Simulation summary

compound, space group, case, functional, remark, result, lab value
Zr4NO, I41md, "(110) surface, 8.0 Å film", DFT-PBEsol, -, work function 3.51 eV, -
Sr4Pd5Zn3, P-6m2, "Mg substituting for Zn (site 2 of 2), 1 in 9", r2SCAN+SOC, doubtful: it includes the strain energy of another functional's geometry, substitutional energy 0.38 eV, -
MgCd5S2Se4, R3, "Ga(Cd) defect (next to 1 S and 3 Se), sublattice concentration 1/10", DFT-HSE06, doubtful: it includes the strain energy of another functional's geometry, substitutional energy 1.34 eV, -
CrCo2Zn2, I4/mmm, "Mn(Cr) defect, sublattice concentration 1/5", DFT-r2SCAN, -, mean density of states in a window of roughly ±0.4 eV centred on EF 0.677 states/eV per atom, -
AgCuF6, R-3, "(11-20) surface, 5.2 Å film", DFT-PBEsol, -, EA 8.82 eV, -
Cu3AsSe4, I-42m, "P substituting for Se, 1 in 16", PBEsol+D3, -, mean density of states in a window of roughly ±0.4 eV centred on EF 0.411 states/eV per atom, -
LaIr4Se8, R-3m, "Br substituting for Se (site 1 of 2), 1 in 16", PET-OMAD-S (machine-learned potential), -, substitutional energy -0.21 eV, -
Ag2HgSiSe3Te, Cm, "(010) facet, film thickness 4.2 Å", DFT-HSE06, -, calculated Eg^dir 2.597 eV, -
BaGaAlSe4, P4/nbm, -, PET-OMAD-S+D3(BJ) (machine-learned potential), -, bulk modulus B 33 GPa, -
Y2Ir4CoSi3, P-4m2, "Pd substituting for Ir (site 1 of 3), 1 in 16", DFT-PBEsol, -, mean density of states in a window of roughly ±0.4 eV centred on EF 0.601 states/eV per atom; spin polarization ratio near the Fermi energy -6.89 %; M_tot per cell 3.813 Bohr magnetons; maximum site-projected spin moment 1.040 Bohr magnetons, -
Sn7ZnO8, Amm2, -, PBEsol+D3(BJ), -, calculated maximum gap around the Fermi energy 0.599 eV; calculated highest occupied to lowest unoccupied eigenvalue gap 0.599 eV, -
Rb2CuAuCl2Br4, I4/mmm, "(100) surface, 14.8 Å film", DFT-r2SCAN, -, VBM depth below vacuum 6.12 eV, -
Rb2BaCd2Se2S2, Cm, -, DFT-r2SCAN, -, effective mass of electrons 0.28 m_e, -
Zr2CoPt, Pmc21, -, DFT-PBEsol, -, cell volume per atom 17.3 Å^3/atom, -
HAlSO5, C2/c, "neutral Al vacancy, 32-atom cell", DFT-HSE06, -, calculated maximum gap around the Fermi energy 5.689 eV; calculated highest occupied to lowest unoccupied eigenvalue gap 0.105 eV; M_tot per cell 3 Bohr magnetons; maximum site-projected spin moment 0.725 Bohr magnetons, -
LuPO4, I41/a, "Mg substituting for Lu, 1 in 4", MS1, -, M_tot per cell 1 Bohr magnetons; maximum site-projected spin moment 0.099 Bohr magnetons, -
W7Mo, R-3m, "Ta(Mo) defect, sublattice concentration 1/4", DFT-HSE06, -, mean density of states in a window of roughly ±0.4 eV centred on EF 0.322 states/eV per atom, -
Cr2Se2ClI, Pmm2, "ultrathin sheet, number of layers: 1", HSEsol, doubtful, VBM depth below vacuum 6.69 eV, -
Ca2Au3InGa4, P-4m2, "Al(In) defect, sublattice concentration 1/4", DFT-PBEsol, doubtful, mean density of states in a window of roughly ±0.4 eV centred on EF 0.382 states/eV per atom, -
YScIr, Pnma, "(001) surface, 17.1 Å film", DFT-HSE06, doubtful: it includes the strain energy of another functional's geometry, surface energy γ 1.19 J m-2, -
Pt3Au2Cu4, C2/m, "(100) surface, 12.0 Å film", DFT-PBEsol, doubtful, mean density of states in a window of roughly ±0.2 eV centred on EF 0.531 states/eV per atom, -
CsH, P63/mmc, -, DFT-r2SCAN, -, enthalpy of formation -0.26 eV atom⁻¹, "CsH (Fm-3m): formation enthalpy = -54.2 kJ/mol (at 298 K, from a table of recommended values)"
La3AgAl3Ge2, P-62m, "(10-10) facet, film thickness 18.9 Å", DFT-HSE06, doubtful: it includes the strain energy of another functional's geometry, surface energy γ 0.94 J m-2, -
Rh3Pd, P4/mmm, -, GAM, -, calculated bandgap 0.00 eV, -